PBE+SOC gives titanium (space group Fm-3m) a density of states within about 0.2 eV of the Fermi level of 1.724 states/eV per atom and a mean Fermi velocity of 3.363 10⁵ m/s.
PW91 predicts that WC-type tantalum mononitride has a density of states within about 0.2 eV of the Fermi level of 0.035 states/eV per atom.
r²SCAN predicts that B32 lithium aluminide has a density of states within about 0.2 eV of the Fermi level of 0.134 states/eV per atom.
GGA-PBE gives V₂STe₂ (space group P3m1) (-3.6% (0001) biaxial strain, out-of-plane dimension fixed) a mean distance to the nearest neighbour of 2.464 Å, a shortest distance from V to its first shell of neighbours of 2.125 Å and a longest distance from V to its first shell of neighbours of 2.690 Å.
GGA-PBEsol predicts that Zn₂SSe (space group P3m1) (-2.25% strain along the [0001] axis, no transverse cell relaxation) has a static dielectric constant of 9.2.
GFN1-xTB (tight binding) predicts that fluorite-type nickel disilicide has a volume of 15.0 Å³/atom. In the lab, it shows a volume of 13.17 Å³/atom (diffraction).
GGA-PBE gives B2 NiMn (space group Pm-3m) (biaxially strained by -1.2% in the (110) plane) (remark: not the ground state) a density of states within about 0.4 eV of the Fermi level of 0.872 states/eV per atom, a largest spin moment on one atom of 3.272 μB, an energy relative to the unstrained cell of 3.195 meV/atom and a mean in-plane stress, positive in tension of -3.478 GPa.
GGA-PBE predicts that the osmium ruthenium arsenide OsRuAs₄ (space group P2/m) (under uniaxial strain of -0.75% in the [001] direction) (remark: without LO-TO splitting) has a highest zone-center phonon of 306 cm-1.
SevenNet-0+D3(BJ) (machine-learned potential) gives Hf₅S₆Se₄ (space group Cm) (biaxially strained by -2% in the (001) plane) an energy relative to the unstrained cell of 8.086 meV/atom and a mean in-plane stress, positive in tension of -2.954 GPa.
GGA-PBE gives the indium gallium antimonide In₂GaSb₃ (space group I-4m2) (biaxially strained by +1% in the (001) plane) a lattice constant a of 4.642 Å, a lattice constant c of 19.29 Å, a density of 5.311 g/cm³, a mean distance to the nearest neighbour of 2.804 Å, a shortest distance from In to its first shell of neighbours of 2.860 Å and a longest distance from In to its first shell of neighbours of 2.865 Å.
GGA-PBEsol predicts that ilmenite-type manganese metagermanate (space group R-3) (under uniaxial strain of +1% in the [0001] direction) has an electron effective mass of 0.31 m_e.
AM05 gives a sheet of carbon (biaxial strain ε_∥ = +0.8%) a lowest optical phonon at the zone centre (negative if imaginary) of 817.8 cm⁻¹.
PBE+rVV10L gives a sheet of SnGeS₂TeSe (uniaxial strain of +3% in the sheet plane, transverse to the shortest primitive vector) a density of states within about 0.2 eV of the Fermi level of 0.266 states/eV per atom.
PET-OMAD-S+D3(BJ) (machine-learned potential) gives InSbS₃ (space group R3m) (remark: without LO-TO splitting) a highest zone-center phonon of 305 cm-1.
GGA-PBE gives Heusler SnCo₂Ti (space group Fm-3m) (at a pressure of 1.5 GPa) (remark: doubtful) a density of states within about 0.2 eV of the Fermi level of 0.305 states/eV per atom.
MACE-MPA-0 (machine-learned potential) predicts that InLiSi₂O₆ (space group Pmm2) has a lowest optical phonon at the zone centre (negative if imaginary) of 133.4 cm⁻¹.
RPBE predicts that Ag₂InSn intermetallic (space group P3m1) (biaxially strained by -2% in the (0001) plane) (remark: doubtful) has a density of states within about 0.2 eV of the Fermi level of 0.305 states/eV per atom.
PET-OMAD-S (machine-learned potential) gives Sc2YN3 (space group Immm) a lowest optical phonon at the zone centre (negative if imaginary) of 187.3 cm⁻¹.
r²SCAN predicts that the indium gallium telluride InGaTe₂ (space group C2/m) has a mean distance from the In site to its 6 nearest neighbours of 3.061 Å.
TASK predicts that titanium orthosilicate (space group F-43m) (remark: doubtful) has a hole mass (harmonic mean over directions) of 2.171 m_e.
GGA-PBEsol gives GaIn₇As₆Sb₂ (space group Pm) (biaxially strained by +0.8% in the (100) plane) an energy relative to the unstrained cell of 1.097 meV/atom and a mean in-plane stress, positive in tension of 0.771 GPa.
WC gives CaMg2Bi2 (space group P-3m1) a lowest optical phonon at the zone centre (negative if imaginary) of 57.08 cm⁻¹.
GGA-PBE predicts that Zr₂Sr₂P₃Cl₃ (space group Amm2) has a volume of 25.1 Å³/atom.
HSE06@PBE gives the tungsten molybdenum sulfide WMo₃S₈ (space group P-6m2) (biaxially strained by +2% in the (0001) plane) a theoretical band gap of 1.12 eV.
PET-OMAD-S (machine-learned potential) gives disodium oxide (space group Pn-3m) (in the Ag₂O lattice) a lowest optical phonon at the zone centre (negative if imaginary) of -142.4 cm⁻¹.
GGA-PBEsol gives TiSiSb₂O (space group Cm) a density of 5.345 g/cm³, a mean distance to the nearest neighbour of 2.092 Å, a lattice constant a of 5.777 Å, a lattice constant b of 5.299 Å, a lattice constant c of 7.318 Å and a β of the conventional cell of 111.5 °.
PET-OMat-S (machine-learned potential) gives the copper cadmium phosphide CuCd₄P₃ (space group P-6m2) (at a pressure of 1 GPa) a volume of 20.7 Å³/atom.
HSE06@PBE gives Na3Li3P2 (space group P3m1) a theoretical band gap of 1.82 eV.
rVV10 gives GeBi₂Te₄ (space group R-3m) (biaxially strained by -3% in the (0001) plane) a volume of 33.0 Å³/atom. Measurements on unstrained GeBi2Te4 (R-3m) find a volume of 29.61 Å³/atom (diffraction).
rigid-ion Morse (force field) predicts that MgTiGeO5 (space group Amm2) (+4.5% biaxial strain in the (100) plane) has a volume of 11.9 Å³/atom.
GGA-PBEsol predicts that HZO (space group P-4m2) has a static dielectric constant of 55.3. In experiments on Hf0.5Zr0.5O2 (alloy), the static permittivity is 61 (10 nm film, 1 kHz, zero bias, oxygen-deficient (0.1 s ozone dose), mixed orthorhombic/tetragonal, small-signal capacitance).
GGA-PBEsol gives ReRu (space group R-3m) a theoretical band gap of 0.00 eV.